DFT results

Compound, Symmetry, Case, Functional, Remark, Result, lab value
MgAl2Se2S2, R-3m, -, HSE06 hybrid DFT, -, calculated E_gap 3.29 eV, -
Ca3Co2O7, Cmc21, -, r2SCANh, -, calculated minimum direct band gap 1.65 eV; density 4.53 g/cm^3; E_hull (compound itself excluded from the hull) 64 meV/atom, -
SrIr2O6, P-31m, -, "r2SCAN+DMFT at 600 K, paramagnetic", -, m*/m_band (DMFT) 1.47; Sommerfeld coefficient γ per formula unit from DMFT 46.4 mJ/(mol K²); DMFT local moment μ_loc (instantaneous) 1.551 Bohr magnetons; long-time μ_loc (DMFT) 0.55 Bohr magnetons; calculated paramagnetic-phase band gap from dynamical mean-field theory 0.0 eV, -
CsLi2Sb, Pmmn, "temperature: 300, carriers: electrons, doping: 19", r2SCAN's bands with HSE06's correction to the gap (with spin-orbit coupling), -, calculated band gap in the presence of spin-orbit coupling 1.40 eV, -
ZrFe5Si3, P21/m, -, r2SCAN meta-GGA, -, cell volume per atom 12.8 A^3/atom, -
C4S2F12(011) surface, P21/c, -, r2SCAN+D4, -, surface formation energy 0.08 J/m2, -
MgZrO3, R-3, -, HSE06 hybrid DFT, -, HSE06 Young's modulus 199 GPa; modulus of rigidity (G) 77 GPa; bulk modulus B 156 GPa; lowest shear modulus over all planes and directions 55.7 GPa; minimum thermal conductivity κ_min 1.689 W/m·K, -
FeGa4Al, I4/mcm, -, r2SCAN meta-GGA, -, ΔHf -0.05 eV per atom, -
Co2MnSn, Fm-3m, -, r2SCAN meta-GGA, -, ΔHf -0.13 eV per atom, "formation enthalpy -62.5 kJ/mol (give or take 0.029, at 298 K, by direct synthesis calorimetry)"
ZrVSi, P4/nmm, -, the RPA on formation and cohesion (on r2SCAN's orbitals), from hcp Zr, formation energy from exact exchange plus RPA correlation (EXX+RPA) -0.77 eV per atom, -
Fe4AlSn, F-43m, -, r2SCAN meta-GGA, -, bulk modulus B0 123 GPa, -
SrAgP, P63/mmc, -, HSE06 hybrid DFT, -, calculated minimum direct band gap 0.89 eV, -